We ran PBE0@PBE on the (100) face of ordered Ge0.5Si0.5O2 [Cmmm, No. 65] (12.3 Å thick film) and found that its valence band maximum below the vacuum level is 9.83 eV.
When Al3NPAs [P3m1] is calculated with DFT-r2SCAN, the heat of formation is -0.64 eV/atom.
We ran DFT-PBEsol on GaBP2 [P3m1, No. 156] and found that its a is 3.487 angstrom, its length of lattice vector c is 5.907 angstrom, its density is 3.804 g/cm³, its mean nearest-neighbour (NN) spacing is 2.074 angstrom and its separation of the closest pair of atoms is 1.973 angstrom.
We ran DFT-PBE on a (001) film of Fe (about 10 Å thick) and found that its work function φ is 3.88 eV.
When Ta on the W site in Al4W [I4/m, No. 87] (substitution level 1/5) is calculated with MACE-MPA-0 (machine-learned potential), the substitutional energy is -0.32 eV.
We ran PET-MAD-S 1.6 (machine-learned potential) on ordered Al0.25In0.5Ga0.25As0.5Sb0.5 [Pmm2, No. 25] and found that its heat of formation is -0.31 eV/atom.
When ordered Sc0.5Al0.5N [C2/m, No. 12] is calculated with DFT-PBE, the calculated E_g is 0.79 eV.
When a free-standing 2D crystal of BiSbSeTe2 [R3m, No. 160] (N = 2 layers) is calculated with PBE+D3 (remark: doubtful), the valence band maximum below the vacuum level is 4.06 eV.
When a neutral O vacancy (6-fold site) in KNbO3 [Pm] (30-atom cell) is calculated with DFT-PBE (remark: doubtful), the net spin magnetisation per cell is 0.100 μ_B.
We ran DFT-PBE on niobium phosphide [I4_1md, No. 109] and found that its volume per atom is 16.0 Å3/atom.
We ran SevenNet-l3i5 (machine-learned potential) on Y3AlF12 [Im-3m] (remark: doubtful: the cell and its end members may not have kept one structure) and found that its excess enthalpy over a mechanical mixture of Pm-3m YF3 and Pm-3m AlF3 is 68.04 meV atom⁻¹.
When rock-salt RbH [Fm-3m] is calculated with HSE06@PBE, the calculated E_g is 3.90 eV. In experiments on it, the band gap is 4.91 eV (powder, optical transmission).
When a neutral Te vacancy (next to 1 Bi and 2 Sc) in a sheet of ScBiSeTe2 (20-atom supercell) is calculated with DFT-PBEsol, the calculated largest energy gap near the Fermi level is 0.242 eV and the calculated ε(lowest unoccupied) − ε(highest occupied) is 0.149 eV.
When a neutral B interstitial in Pd6AlBBi [P-6, No. 174] (27-atom supercell, elemental reference states) is calculated with DFT-r2SCAN, the formation enthalpy is 0.42 eV.
We ran HSEsol on InScO3 [R32, No. 155] and found that its calculated largest energy gap near the Fermi level is 4.196 eV and its calculated ε(lowest unoccupied) − ε(highest occupied) is 4.196 eV.
We ran DFT-PBEsol on Co2Ta [Fd-3m, No. 227] and found that its D(E) averaged from about 0.4 eV below to about 0.4 eV above E_F is 1.390 states/eV per atom, its spin polarization around the Fermi energy is -10.43 % and its largest single-site spin moment (m_max) is 0.302 μ_B.
We ran r²SCAN+rVV10 on a free-standing 2D crystal of BiSnSbTe4 [P2_1/m, No. 11] (N = 2 layers) and found that its E_vac − E_CBM is 4.31 eV.
When MgBe3O4 [I-42m, No. 121] is calculated with DFT-HSE06, the calculated largest energy gap near the Fermi level is 7.715 eV and the calculated ε(lowest unoccupied) − ε(highest occupied) is 7.715 eV.
We ran DFT-HSE06 on the (010) face of brookite titanium dioxide (9.3 Å thick film) and found that its calculated smallest valence-to-conduction band gap at the same k-point is 4.210 eV. When bulk TiO2 (brookite, Pbca) is measured, the band gap is 3.0 eV.
We ran r²SCAN+D3(BJ) on a free-standing 2D crystal of 3R-Nb2CS2 (1L) and found that its mean nearest-neighbour (NN) spacing is 2.336 angstrom, its thickness excluding van der Waals radii is 5.622 angstrom and its a is 3.273 angstrom.
We ran SevenNet-l3i5 (machine-learned potential) on Ga2AlLi2As [P3m1, No. 156] and found that its heat of formation is -0.28 eV/atom.
When a neutral H interstitial in trigonal selenium (27-atom supercell, elemental reference states) is calculated with PET-OMat-S+D3(BJ) (machine-learned potential), the formation enthalpy is 0.77 eV.
We ran r²SCAN+D3(BJ) on a neutral Si-on-W antisite (site 2 of 3) in WSiC2 [P3m1, No. 156] (48-atom supercell, elemental reference states) and found that its formation enthalpy is -0.89 eV.
When a sheet of BiSbTe3 [R3m] (3 layers) is calculated with HSEsol, the calculated smallest valence-to-conduction band gap at the same k-point is 0.657 eV.